First-principles data

| Crystal | Space group | Case | measured | Method | Calculated min. direct gap [eV] |
|---|---|---|---|---|---|
| (101) KAlTe2 surface | I4/mcm | 10.7 Å slab | - | DFT-LDA | 1.849 |
| (11-20) CdHgSTe surface | R3m | 4.5 Å slab | - | HSE06+D3(BJ)-ATM | 2.312 |
| N-phase NaNbO3 | - | - | NaNbO3 (Pbcm): smallest direct gap 4.45 eV (295 K, spectroscopic ellipsometry) | PBE0@PBE | 5.322 |
| TiGe2O6 | C2 | - | - | LAK | 4.956 |
| (110) zincblende CdO surface | - | 9.0 Å slab | bulk CdO (Fm-3m): smallest direct gap 2.3 eV (approximate) | HSE | 1.611 |
| (010) Cd2ZnS2Se surface | Cm | 8.0 Å slab | - | HSE06@PBE | 2.788 |
| Na4ZnCdS4 | I222 | (001) surface, 16.3 Å film | - | HSE06@PBE | 3.119 |
| 1T-SnSe2 | - | atomically thin sheet, 2 ML | bulk SnSe2 (CdI2 type, P-3m1): smallest direct gap 1.97 eV (single crystal, 77 K, allowed direct transitions, optical absorption edge) | LDA+SOC | 0.802 |
| 1T-HfS2 | P-3m1 | atomically thin sheet, 1 monolayer | - | DFT-LDA | 1.917 |
| (11-20) Cd2PI surface | P3m1 | 8.7 Å slab | - | HSE06@PBE | 2.107 |
| epsilon-InSe | - | atomically thin sheet, 3 ML | InSe (P-6m2): optical gap 1.9 eV (film, 2 layers, 300 K, photoluminescence) | PBE+D3(BJ) | 0.828 |
| MoSeTe | P6_3mc | - | - | PBE0@PBE | 2.439 |